Simulation summary

Crystal & Symmetry & Case & expt. & Method & Remark & Result \\
\hline
tetragonal Li$_3$SbO$_4$ & I4/mmm, tetragonal & (100)-oriented surface, 8.3 Å film & - & r²SCAN & - & ionization energy 6.2 eV \\
Li2AgSn & Fm-3m & Pb substituting for Sn, 1 in 8 & - & LDA & - & density of electronic states g(E) within roughly 0.4 eV on either side of the Fermi level 0.277 states/eV per atom \\
InAlCTe & R3m & neutral In vacancy, 28-atom cell & - & GGA-PBEsol & - & mean outward relaxation of the nearest neighbours around the defect 0.418 Å; maximum host-atom displacement 0.418 Å \\
CoPtAuCu & Pmm2 & - & - & EAM (force field) & - & lowest zone-center optical phonon frequency (negative if imaginary) 69.88 cm^-1 \\
zinc-blende InSb & F-43m & neutral Sb vacancy, 32-atom cell, Sb-rich & - & SevenNet-0 (machine-learned potential) & - & energy of formation 1.4 eV \\
triclinic Li$_9$Al$_4$ & P$\bar{1}$, triclinic & (100)-oriented surface, 13.0 Å film & - & PBE+D3(BJ) & - & calculated E$_{gap}$ 0.0 eV \\
monoclinic WMo$_2$S$_6$ & Cm, monoclinic & - & - & PBE+D3(BJ) & - & calculated E$_{gap}$ 0.8 eV \\
trigonal CoNi$_2$Si$_6$ & P$\bar{3}$m1, trigonal & (11$\bar{2}$0)-oriented surface, 7.6 Å film & - & GGA-PBEsol & - & mean distance to the closest neighbouring atom 2.298 Å; separation of the film's two opposite outermost atomic planes 5.767 Å; shortest interatomic distance 2.276 Å \\
trigonal K$_2$PtC$_2$ & P$\bar{3}$m1, trigonal & neutral interstitial O (O$_{\mathrm{i}}$), 30-atom cell, from the pure elements & - & SCAN & doubtful: it includes the strain energy of another functional's geometry & energy of formation -0.6 eV \\
rhombohedral ordered Hf$_{0.75}$Ti$_{0.25}$C & R$\bar{3}$m, rhombohedral & C-site P (PC) (next to 3 Hf and 3 Ti), 1 in 16 & - & GGA-PBE & - & density of electronic states g(E) within roughly 0.4 eV on either side of the Fermi level 0.174 states/eV per atom \\
Ni2SiO4 & Fd-3m & - & - & LDA & - & calculated widest gap in the density of states around E$_F$ 0.584 eV; calculated electronic gap between occupied and empty levels 0.584 eV \\
orthorhombic GaBP$_2$ & Pmc2$_1$, orthorhombic & - & - & revPBE & doubtful: the gap is so narrow that the bands may be inverted & CBM effective mass 0.32 m0 \\
tetragonal TaTe$_4$ & P4/mcc, tetragonal & - & TaTe4 (P4cc): volume 28.89 Å³/atom (diffraction) & GGA-PBE & - & mean atomic volume 31 Å³ per atom \\
W2MoCrN4 & P-3m1 & V substituting for Cr, 1 in 4 & - & LDA & doubtful & energy of substitution -1.4 eV \\
Hf2MnCo & P4/mmm & (110) surface, 8.8 Å film & - & PET-MAD-S 1.6 (machine-learned potential) & - & surface energy γ 2.6 J m⁻² \\
orthorhombic Li$_2$GaAlO$_4$ & C222$_1$, orthorhombic & - & - & PBE+D3(BJ) & doubtful: it includes the strain energy of another functional's geometry & formation energy -2.4 eV/atom \\
BiSbSeTe2 & R3m & sheet, 1 layer & - & r2SCAN+D4 & - & calculated minimum vertical band gap 1.274 eV \\
cubic ordered HgTe$_{0.75}$Se$_{0.25}$ & P$\bar{4}$3m, cubic & - & - & LDA & - & mean atomic volume 32 Å³ per atom \\
monoclinic ordered Hf$_{0.5}$Ti$_{0.5}$O$_2$ & P2/c, monoclinic & - & HfTiO4 (orthorhombic alpha-PbO2 type, disordered, Pbcn): formation enthalpy -2034 kJ/mol (powder, 298 K, oxide-melt solution calorimetry with tabulated oxide enthalpies) & optB88-vdW & - & formation energy -3.6 eV/atom \\
monoclinic Mg$_4$ZrTiO$_8$ & C2/m, monoclinic & neutral Mg vacancy defect (VMg) (4-fold site), 28-atom cell, from the pure elements & - & MACE-MPA-0+D3(BJ) (machine-learned potential) & - & energy of formation 8.3 eV \\
tetragonal VNbO$_4$ & I$\bar{4}$m2, tetragonal & - & - & GGA-PBE & - & lattice parameter a 3.885 Å; lattice parameter c 9.845 Å; mass density 4.647 g/cm^3; mean distance to the closest neighbouring atom 1.987 Å; shortest interatomic distance 1.982 Å \\
trigonal ScGe$_2$SbSe$_5$ & P3m1, trigonal & - & - & r2SCAN+rVV10 & - & lattice parameter a 3.945 Å; lattice parameter c 15.99 Å \\
tetragonal CuIn$_2$Te$_4$ & I$\bar{4}$, tetragonal & In-site Hg (HgIn) (site 1 of 2), 1 in 10 & - & PBE+D3(BJ) & doubtful & density of electronic states g(E) within roughly 0.4 eV on either side of the Fermi level 0.476 states/eV per atom \\
ScRu & - & thin (110)-oriented layer, about 9 Å thick, with Ti for the outermost Sc & - & GGA-PBE & - & workfunction 4.4 eV \\
normal spinel MgIn$_2$O$_4$ & - & neutral O vacancy defect (VO), 28-atom cell & - & GGA-PBEsol & - & calculated widest gap in the density of states around E$_F$ 0.860 eV; calculated electronic gap between occupied and empty levels 0.860 eV \\
LiScTe4 & P21/c & (001) surface, 13.9 Å film & - & GGA-PBE & doubtful: it includes the strain energy of another functional's geometry & surface energy γ 0.2 J m⁻² \\
trigonal Te & - & (0001)-oriented surface, 7.9 Å film & - & GGA-PBE & - & surface energy γ 0.6 J m⁻² \\
HfSe & P-6m2 & (11-20) surface, 8.7 Å film & - & r²SCAN & - & mean distance to the closest neighbouring atom 2.665 Å; separation of the film's two opposite outermost atomic planes 7.549 Å; shortest interatomic distance 2.629 Å \\
hexagonal CdZnPF & P$\bar{6}$m2, hexagonal & - & - & LAK & - & density of electronic states g(E) within roughly 0.4 eV on either side of the Fermi level 0.055 states/eV per atom \\
tetragonal Li$_2$Be$_2$GeS & P4mm, tetragonal & - & - & PBE+D3(BJ) & - & calculated widest gap in the density of states around E$_F$ 0.445 eV; calculated electronic gap between occupied and empty levels 0.445 eV \\
trigonal VZrTiN$_3$ & P3m1, trigonal & N-site P (P$_{\mathrm{N}}$) (next to 3 Ti and 3 V), 1 in 12 & - & GGA-PBEsol & - & density of electronic states g(E) within roughly 0.4 eV on either side of the Fermi level 0.466 states/eV per atom \\
WTe$_2$ & - & W-site Bi (BiW) in a sheet, under -0.75% of biaxial strain in its plane, 25% Bi & - & MS2 & - & calculated electronic gap between occupied and empty levels 0.000 eV \\